AM05 run on Ga4Al4As6BiSb (space group Pm) (remark: doubtful: it includes the strain energy of another functional's geometry) finished: formation energy = -0.24 eV per atom
hybrid DFT (HSE06) run on Hf4Ag3PdCu4 (space group I4mm) finished: formation energy = -0.16 eV per atom
DFT (r2SCAN) run on Cu4MgCa2 (space group I4/mcm) finished: formation energy = -0.04 eV per atom
r²SCAN+SOC run on Ag2GeSTe2 (space group Cmc21) (remark: doubtful: it includes the strain energy of another functional's geometry) finished: formation energy = -0.12 eV per atom
rVV10 run on WMoS2Se2 (space group P2/m), sheet, 1 layer finished: formation energy = -0.63 eV per atom
r²SCAN+rVV10 run on PdTiZr (space group P4/nmm) (remark: doubtful: it includes the strain energy of another functional's geometry) finished: formation energy = -0.47 eV per atom
SG4 run on GaRuV (space group I4mm) (remark: doubtful: it includes the strain energy of another functional's geometry) finished: formation energy = -0.38 eV per atom
PET-OMat-S (machine-learned potential) run on Nb6Co2BiSb (space group Pm) finished: formation energy = -0.02 eV per atom
DFT (PBEsol) run on Fe4Si3Ge5 (space group C2) finished: formation energy = -0.15 eV per atom
DFT (PBEsol) run on TiNiLa2O6 (space group R-3) (remark: not the ground state) finished: formation energy = -2.91 eV per atom
mBEEF run on tantalum triselenide (TaSe3) (space group P2_1/m) (remark: doubtful: it includes the strain energy of another functional's geometry) finished: formation energy = -0.56 eV per atom
DFT (r2SCAN) run on TaRu3Co2Al4 (space group Amm2) finished: formation energy = -0.63 eV per atom
BEEF-vdW run on Ni4Co3Fe8Mn (space group P4mm) (remark: doubtful: it includes the strain energy of another functional's geometry) finished: formation energy = 0.03 eV per atom
rev-vdW-DF2 run on Ti2Mo2AlC3 (space group P3m1) (remark: doubtful: it includes the strain energy of another functional's geometry) finished: formation energy = -0.54 eV per atom
PET-OMat-S (machine-learned potential) run on magnesium sulfide (MgS) (space group P6_3mc) finished: formation energy = -1.42 eV per atom; vs measured: MgS (Fm-3m): formation enthalpy = -345 kJ/mol (298 K, thermochemical tables)
hybrid DFT (HSE06) run on Ti5RhCo4 (space group P4/mmm) (remark: doubtful: it includes the strain energy of another functional's geometry) finished: formation energy = -0.60 eV per atom